Computed values

[vdW-DF-cx] Sn3Ge3N8 [R3], -1.6% isotropic strain within the (0001) plane: calculated energy band gap = 0.89 eV
[r2SCAN0] NaBiTi2O6 [P4mm]: calculated energy band gap = 5.23 eV; vs experimental value: Bi0.5Na0.5TiO3 (rhombohedral perovskite, R3c): band gap = 3.3 eV
[PBEsol] MgZn4O5 [C2/m], -1.5% biaxial (001) strain at constant perpendicular cell length: calculated energy band gap = 1.49 eV; vs experimental value: Mg0.2Zn0.8O (wurtzite, P63mc): band gap = 3.58 eV (film, 300 K, UV-Vis transmittance and reflectance)
[HSE06] cubic SrTiO3 [Pm-3m], -1.2% uniaxial strain along [110]: calculated energy band gap = 3.29 eV; vs experimental value: unstrained SrTiO3 (Pm-3m): band gap = 3.2 eV (bulk)
[HSE06] rocksalt FeN (remark: not the ground state): calculated energy band gap = 0.00 eV
[MS2] NbW3C2N2 [Pmm2]: calculated energy band gap = 0.00 eV
[HSE06@PBE] Mg2ZnO3 [P-3m1], -3% strain applied along the [0001] axis: calculated energy band gap = 5.17 eV
[PBEsol] Mg2SO [P4/mmm], +0.5% isotropic strain within the (001) plane: calculated energy band gap = 3.09 eV
[PBE] InSe, sheet, +4.8% biaxial strain in its plane: calculated energy band gap = 0.70 eV
[PBEsol0] InAl2As3 [P3m1], -2% isotropic strain within the (0001) plane: calculated energy band gap = 2.20 eV
[HSE06@PBE] Ge2CO6 [C2], [010]–[100] shear strain: +3%: calculated energy band gap = 5.69 eV
[GW (G0W0 from LDA)] cubic perovskite RbZnF3 [Pm-3m], +2% biaxial (110) strain at constant perpendicular cell length: calculated energy band gap = 7.36 eV